Calculations on the calcium palladium arsenide CaPd2As2 in I4/mmm, no. 139 with GGA-PBE yield a formation energy per atom of -0.7 eV atom⁻¹. Calculations on cubic Ba2BiTaO6 in Fm-3m, no. 225 ((001) in-plane biaxial strain of +1.6%) with GW (G₀W₀@PBE) yield a theoretical min. direct gap of 3.582 eV. Experimentally, Ba2BiTaO6 (R-3) has a band gap of 3.2 eV (film, 40 nm, optical absorption). Calculations on TiIr2NbO8 in Imm2 with MACE-MPA-0 (machine-learned potential) (remark: without LO-TO splitting) yield a highest phonon wavenumber at q = 0 (without LO–TO splitting) of 709 cm⁻¹. Calculations on KLaSTe in R3m with GGA-PBE yield a formation energy per atom of -1.7 eV atom⁻¹. With HSEsol, we obtain for Pb2Ta2O7 (lead pyrotantalate) in Fd-3m, no. 227 (in the unit cell of Cd2Ta2O7) a theoretical min. direct gap of 2.368 eV. Calculations on the scandium gallium aluminum nitride Sc2GaAlN4 in Imm2, no. 44 (+0.5% [010] uniaxial strain) with GGA-PBEsol yield a hole effective mass mh* harmonically averaged over directions of 0.332 mₑ, a strain energy of 0.210 meV per atom and a stress along the uniaxial loading direction (positive for tension) of 1.436 GPa. Calculations on intermetallic Ti4Cr2AlSn in R-3m, no. 166 with vdW-DF-C09 yield a volume per atom of 15 Å3/atom. With r²SCAN, we obtain for RhCuAl in P3m1 (at 9 GPa) a volume per atom of 13 Å3/atom.